Simulation summary

Formula; Symmetry; Case; Functional; Remark; Result; experimental value
I2NbSe; -; freestanding sheet; GGA-PBE; -; electron affinity 4.52 eV; -
rhombohedral germanium telluride; -; (10-10) in-plane biaxial strain of -1.6%; GGA-PBE; -; volume 28.3 Å³/atom; unstrained GeTe (Fm-3m): volume 26.81 Å³/atom (diffraction)
wurtzite aluminum nitride; -; +2.4% [0001] uniaxial strain; GGA-PBE; -; "mean electronic relative permittivity 4.564; long-wavelength refractive index (mean over directions) 2.136; birefringence (extraordinary less ordinary index) 0.063"; unstrained AlN (P63mc): electronic permittivity 4.6, refractive index 2.11 (at 1550 nm, 300 K)
NaAgCuF4; Pc; -; DFT-LDA; doubtful; mean electron effective mass 2.66 m_e; -
AlBN2; P3m1; -; HSE06@PBE; -; calculated band gap 5.52 eV; -
C3GeSi4; Amm2; -; r2SCAN meta-GGA; -; longest distance from Ge to its first shell of neighbours 2.221 Å; -
hafnium cobalt palladium silicide (Hf2CoPd2Si4); Imm2; -; GGA-PBEsol; -; formation energy -0.38 eV/atom; -
Cd6SSe5; P3m1; +3.38% shear, axes [0001] and [11-20]; DFT-LDA; doubtful: the result may have an error that comes from the set-up or the analysis; calculated band gap 0.26 eV; -